Simulation summary

We ran PET-OMat-S (machine-learned potential) on ordered TaMoGe0.5Si3.5 (Imm2) and found that its bulk modulus is 182 GPa.

When Ti3Co3GeSi2 (P-6) is calculated with SevenNet-0 (machine-learned potential), the bulk modulus is 167 GPa.

We ran GGA-PBEsol on HfAgSn (P-62m) and found that its bulk modulus is 117 GPa.

We ran MACE-MPA-0 (machine-learned potential) on Ag2TaNbO6 (P4/m) and found that its bulk modulus is 160 GPa.

When CoPt3Ni2 (P2/m) is calculated with PET-OMat-S (machine-learned potential), the bulk modulus is 194 GPa.

When In2GaSb3 (P3m1) is calculated with PET-OMAD-S (machine-learned potential), the bulk modulus is 43 GPa.

When La2FeAlO6 (P4/mmm) is calculated with PET-OMat-S (machine-learned potential), the bulk modulus is 128 GPa.

When ordered In0.5Ga0.5S (P-6m2) is calculated with PET-OMat-S+D3(BJ) (machine-learned potential), the bulk modulus is 35 GPa.

Experimentally, CdAl2S4 (I-4) has a bulk modulus of 44.6 GPa (powder, high-pressure X-ray diffraction). When spinel CdAl2S4 is calculated with revPBE+D3(BJ), the bulk modulus is 89 GPa.

When HfTiN2 (P4/nmm) is calculated with PET-MAD-S 1.6 (machine-learned potential), the bulk modulus is 228 GPa.

When TaAl5 (P6322) is calculated with PET-MAD-S 1.6 (machine-learned potential), the bulk modulus is 107 GPa.

We ran SevenNet-0 (machine-learned potential) on Hf2TiN2 (R3m) and found that its bulk modulus is 171 GPa.

When Ba2TiNbO6 (P4/mmm) is calculated with MACE-MPA-0 (machine-learned potential), the bulk modulus is 158 GPa.

We ran SevenNet-l3i5+D3(BJ) (machine-learned potential) on ScCu2AlO4 (C2/m) and found that its bulk modulus is 156 GPa.

In the lab, TiC (Fm-3m) shows a bulk modulus of 242 GPa (rock-salt). When rock-salt TiC is calculated with GGA-PBE, the bulk modulus is 254 GPa.

When Be12Pt (I4/mmm) is calculated with r²SCAN, the bulk modulus is 137 GPa.

When ordered Ge1.5Si1.5P4 (C2) is calculated with PET-MAD-S 1.6 (machine-learned potential), the bulk modulus is 65 GPa.

When TaP (I41md) is measured, the bulk modulus is 225 GPa (synchrotron XRD in a diamond anvil cell). We ran optB88-vdW on TaP (P-6m2) and found that its bulk modulus is 198 GPa.

Experiment gives Pd (Fm-3m) a bulk modulus of 189 GPa (isothermal). When face-centered cubic Pd is calculated with GGA-PBE, the bulk modulus is 167 GPa.

We ran PET-OMAD-S (machine-learned potential) on ordered GeS0.25Se0.75 (Pmmm) and found that its bulk modulus is 63 GPa.

When Fe3Sb (Pm-3m) is calculated with SevenNet-l3i5 (machine-learned potential), the bulk modulus is 133 GPa.

Measurements on unstrained CsBr (Pm-3m) find a bulk modulus of 16.7 GPa. When CsBr (Pm-3m) (on the lattice of CsCl) is calculated with GGA-PBEsol, the bulk modulus is 29 GPa.

We ran r2SCAN+rVV10 on NiSi2 (Fm-3m) and found that its bulk modulus is 166 GPa.

When ordered Mg0.5Cd0.5Te (I-42d) is calculated with GGA-PBEsol, the bulk modulus is 39 GPa.